Simulation summary

| compound | space group | case | method | remark | result | lab value |
|---|---|---|---|---|---|---|
| wakefieldite (yttrium orthovanadate) | - | start: r²SCAN | GW (G₀W₀@r2SCAN) | - | computed band gap 5.16 eV | band gap 3.7 eV (phosphor host, Eu activated) |
| Li2WO4 | I-42m | - | r2SCAN | - | formation energy per atom -2.36 eV/atom | Li2WO4 (trigonal, R-3): formation enthalpy -1604 kJ/mol |
| Sr₂PtGaGe₂ | P-6m2, #187 | wavelength: 633, thickness: 10 | r2SCAN+rVV10, for the best-conducting or the mean polarisation | above a zero of ε1 at 1.35 eV that is too damped to count | first plasmon energy Ep (best-conducting or mean polarisation) 12.59 eV | - |
| lime (calcium oxide) | - | - | r2SCAN | - | r2SCAN electronic dielectric constant 3.52 | electronic permittivity 3.33 (rocksalt) |
| ThAl₂ | P6/mmm, #191 | - | r2SCAN, harmonic | - | lowest Γ-point optical phonon frequency (r2SCAN, negative if imaginary) 148 1/cm; highest Γ-point phonon frequency without LO-TO splitting (r2SCAN) 398 1/cm; minimum r2SCAN phonon frequency at cell-doubling zone-boundary points (negative if imaginary) 56 1/cm; frequency of the most unstable phonon mode from r2SCAN (negative, or 0 if all modes are stable) 0 1/cm; highest r2SCAN phonon frequency 412 1/cm; r²SCAN mean phonon frequency 204 1/cm | - |
| BaCaSiO₄ | P3m1, #156 | - | r2SCAN | - | volume per atom 14.6 A^3/atom | BaCaSiO4 (P63mc): volume 13.17 Å³/atom (diffraction) |
| RbAg(IO₃)₄ | P1, #1 | - | r2SCAN | - | computed band gap 1.46 eV | - |
| Ba₄Bi₃Te₅ | P-3m1, #164 | - | a learned potential, on a structure that the potential relaxed and DFT didn't | - | V_MLIP (MLIP-relaxed geometry, not DFT-relaxed) 39.33 A^3/atom; energy of formation ΔEf from a machine-learned interatomic potential at the geometry optimized with that potential rather than DFT -1.334 eV/atom; MLP-predicted formation energy with respect to competing phases for a structure relaxed by the MLP only, without DFT 92 meV per atom | - |
| potassium pyrosulfate (K₂S₂O₇) | C2, #5 | - | r2SCAN | - | formation energy per atom -1.76 eV/atom | K2S2O7 (monoclinic, C2/c): formation enthalpy -1984.5 kJ/mol (298 K) |
| LuScS₂ | I4₁/amd, #141 | - | r2SCAN | - | volume per atom 18.5 A^3/atom | - |
| K₃CuMo₂O₈ | C2/c, #15 | - | r2SCAN | - | net magnetization 0.00 μB/atom | - |
| CrB-type calcium monosilicide | - | - | r2SCAN | - | flat-surface solar absorptance 63 %; plasmonic figure of merit −ε′/ε″ at 532 nm 0.00; optical reflectivity at a wavelength of 532 nm 42 %; visible light transmittance of a film 10 nm thick 33 %; difference in %R between polarizations (λ = 532 nm) 20 points | - |
| NaTlS₂ | I4/mcm, #140 | - | r2SCAN | - | computed band gap 1.49 eV | - |
| KLiO | P4/nmm, #129 | - | r2SCAN+rVV10 | - | computed band gap 4.14 eV | - |
| MgTi₄C₂S | P-6m2, #187 | - | r2SCAN | - | formation energy per atom -0.97 eV/atom | - |
| Ti2PoO6 | P-31m | - | HSE06 | - | net magnetization 0.00 μB/atom | - |